Compound  Symmetry  Method  Volume [Å³ per atom]  observed
Li4GaGe  P6/mmm  r2SCAN meta-GGA  14.8  -
Hg8Zn3FeTe12  P1  r2SCANh  32.8  -
cadmium monosulfide (CdS)  P6222  r2SCAN meta-GGA  22.5  CdS (F-43m): volume = 24.81 Å³/atom (diffraction)
La16Pd31B32C16Sb  I-42m  r2SCAN meta-GGA  13.5  -
Ba7Sb3O2  I4/mmm  r2SCAN meta-GGA  34.5  -
trirutile iron(III) tellurate  -  r2SCAN+U  10.8  volume = 10.69 Å³/atom (diffraction)
YMgGe  P-62m  DFT-LDA  20.8  -
YBi4Te7  P-3m1  r2SCAN+rVV10  34.9  -
HgInGaO4  Imma  r2SCAN meta-GGA  12.9  -
aluminate sodalite Cd4Al6O12Te  -  r2SCAN meta-GGA  15.7  -
Ga2Te2S  Imm2  r2SCAN+rVV10  28.3  -
Ni2ZrIn  P63/mmc  r2SCAN meta-GGA  15.9  -
CuMg2V2O8  P21/c  r2SCAN+U  11.1  -
CaMgAl3  I-4m2  r2SCAN meta-GGA  22.2  -
Th4Pd15Zn  P4/mmm  BEEF-vdW  18.5  -
Bi2HgSe4  C2/m  r2SCAN+rVV10  28.4  -